Calculations on cadmium silicon diphosphide (Pca2_1) with r2SCAN+rVV10 yield a magnetic moment of 0.00 μB per atom.
With r²SCAN, we obtain for TlNb3O8 (Immm) a ΔEf of -2.65 eV/atom.
Calculations on TlCoO2(OH)2 (Pc) with r2SCAN+rVV10 yield a bulk modulus K of 102 GPa.
Calculations on anticotunnite dilithium oxide with GW (G₀W₀@r2SCAN) yield a calculated electronic band gap of 9.06 eV. Experiment gives Li2O (Fm-3m) a band gap of 8.0 eV.
Calculations on HfZrAl19B42 (Pm) with r²SCAN yield a ΔEf of -0.11 eV/atom.
With r²SCAN, we obtain for Y4HfN5 (C2/m) a mean atomic volume of 13.9 Å3/atom.
With r²SCAN, we obtain for Ti9Ir7N2 (Pm-3m) a ΔEf of -0.97 eV/atom.
Calculations on the (112) surface of Pr2ScGaO6 (P21/c) with r²SCAN (remark: 4f levels left out) yield an ionization energy of 6.25 eV.
With r²SCAN, we obtain for LaCo2B2 (105) (I4/mmm) (no spin) a work function Φ of 2.92 eV.
With r²SCAN, we obtain for a He interstitial defect (He_{i}) in AgCuGa2O4 (P-6m2) (remark: in a cell of 24 atoms) an Eb of one added He atom of -1.35 eV and a volume change on inserting one He atom of 2.9 Å³.
Calculations on aluminium iodate (P6_3) with r²SCAN yield a calculated density of 4.95 g/cm³, a formation energy with respect to competing phases of -49 meV atom⁻¹ and a cohesive energy per atom of 3.40 eV/atom.
With r²SCAN, we obtain for ScZrRu4Al4 (Cmmm) a magnetic moment of 0.00 μB per atom.
With r²SCAN, we obtain for Sr5W3O14 (Aea2) a ΔEf of -2.88 eV/atom.
With HSE06, we obtain for BaSiP2 (I-42d) a calculated minimum direct energy gap of 1.51 eV and a calculated band-gap energy (incl. SOC) of 1.51 eV.
With HSE06, we obtain for Ca2InNb3O10 (P21/m) a calculated minimum direct energy gap of 1.51 eV and a calculated band-gap energy (incl. SOC) of 1.50 eV.
Calculations on ordered CdGe0.5Si0.5P2 (I-4) with r²SCAN yield a calculated density of 4.27 g/cm³, a formation energy with respect to competing phases of 0 meV atom⁻¹ and a cohesive energy per atom of 3.26 eV/atom.